DFT results

compound; symmetry; case; functional; remark; result; lab value
BaSeS; Cmcm; -; HSE06+D3; -; calculated lowest direct band-gap energy E_dir 2.117 eV; -
CuAgGa2S2Se2; P1; -; PBEsol0; -; calculated lowest direct band-gap energy E_dir 2.243 eV; -
KHg2AlS4; I222; at 0.5 GPa; AM05; -; calculated lowest direct band-gap energy E_dir 1.863 eV; -
TiAg₂CdS₄; I4̄; constrained to the MgAg₂TiS₄ lattice; r²SCAN; -; calculated lowest direct band-gap energy E_dir 1.767 eV; -
ordered Sc₀.₇₅Al₀.₂₅N; Pm3̄m; 20 GPa; GGA-PBEsol; doubtful: the gap is so narrow that the bands may be crossed or inverted; calculated lowest direct band-gap energy E_dir 0.115 eV; -
HfSSe; P3m1; -; rSCAN; -; calculated lowest direct band-gap energy E_dir 1.317 eV; -
Mg3ZnSe4; I-42m; -; DSH; -; calculated lowest direct band-gap energy E_dir 4.059 eV; -
La₂O₂Se; I4/mmm; +1% biaxial strain parallel to (001); DD-RSH-CAM; -; calculated lowest direct band-gap energy E_dir 3.927 eV; -
Hg₃SSe₂; P3m1; -; revM11; -; calculated lowest direct band-gap energy E_dir 3.975 eV; -
BeZn2CdTe4; P-42m; -; LDA; -; calculated lowest direct band-gap energy E_dir 1.162 eV; -
rock-salt CaTe; -; ε_biax = +4.5% in the (110) plane, all other strains zero; WC; -; calculated lowest direct band-gap energy E_dir 2.289 eV; -
SrCdBiF; P4/nmm; -; PBEsol+D3(BJ); -; calculated lowest direct band-gap energy E_dir 0.239 eV; -
Lu2Ge2O7; Fd-3m; on the lattice of Lu2Si2O7; HSE; -; calculated lowest direct band-gap energy E_dir 6.831 eV; -
Ag₂MgGeO₄; I4̄; -; HISS; -; calculated lowest direct band-gap energy E_dir 3.095 eV; -
Ca2VAsO7; Cm; +1% uniaxial strain along [100], other dimensions held; LDA; -; calculated lowest direct band-gap energy E_dir 3.620 eV; -
ScInAlN3; P3m1; +2% biaxial strain in the (0001) plane, other dimensions held; RS-DDH; -; calculated lowest direct band-gap energy E_dir 3.084 eV; -
MgCO₃; P321; ε_[0001] = -2%, uniaxial; GW (G₀W₀@r2SCAN); -; calculated lowest direct band-gap energy E_dir 8.610 eV; -
C5P4; R3c; at 1.5 GPa; B3LYP; -; calculated lowest direct band-gap energy E_dir 3.518 eV; -
Al5PSb4; R3m; -; GGA-PBEsol; -; calculated lowest direct band-gap energy E_dir 0.249 eV; -
CsSbTe₂; R3̄m; -; PBEsol+D3(BJ); -; calculated lowest direct band-gap energy E_dir 1.171 eV; -
Ga₂Y₃ScN₆; P3m1; -; HSE; -; calculated lowest direct band-gap energy E_dir 2.265 eV; -
I₂Br; C2; ε_[010] = +2%, uniaxial; HSE06+D3; doubtful: it relaxed to a cell whose proportions differ from the given one's by over 8%; "calculated lowest direct band-gap energy E_dir 2.578 eV; strain energy 0.077 meV per atom; σ_uniaxial (tensile > 0) 0.050 GPa"; -
In₂BaO₄; Fd3̄m; 6 GPa; DSH; -; calculated lowest direct band-gap energy E_dir 4.710 eV; In2BaO4 (monoclinic, P21/c) at ambient pressure: band gap = 2.8 eV (powder, diffuse reflectance)
ordered Mg₀.₄Zn₀.₆Se; R3m; constrained to the Mg₂Zn₃S₅ lattice; revM06; -; calculated lowest direct band-gap energy E_dir 5.019 eV; -
sinoite (Si₂N₂O); -; -; HSE; -; calculated lowest direct band-gap energy E_dir 6.607 eV; -
SnHf₂S₄Se₂; P3m1; -; HSE06+D3(BJ); -; calculated lowest direct band-gap energy E_dir 2.003 eV; -
HgMg₂O₃; P6̄m2; -; HSE; -; calculated lowest direct band-gap energy E_dir 0.587 eV; -
TeS₂; C2; +4.5% [001]/[010] shear strain; HSE06+D3; -; "calculated lowest direct band-gap energy E_dir 2.736 eV; strain energy 2.780 meV per atom; τ 0.663 GPa"; -
ordered Mg₀.₅Zn₀.₅O; P4̄m2; -; DSH; -; calculated lowest direct band-gap energy E_dir 5.095 eV; Mg0.5Zn0.5O (alloy, P63mc): band gap = 4.5 eV (film)
Zn₂SiO₄-III; -; +0.5% biaxial strain parallel to (010); HSE; -; calculated lowest direct band-gap energy E_dir 4.704 eV; unstrained Zn2SiO4 (willemite, R-3): band gap = 5.4 eV
SnPbS₂; Amm2; -; M05-2X; -; calculated lowest direct band-gap energy E_dir 3.351 eV; -
TeSe3O8; Ama2; -3% uniaxial strain along [010], other dimensions held; HSE06+D3(BJ); -; "calculated lowest direct band-gap energy E_dir 4.838 eV; strain energy 1.886 meV per atom; σ_uniaxial (tensile > 0) -1.456 GPa"; -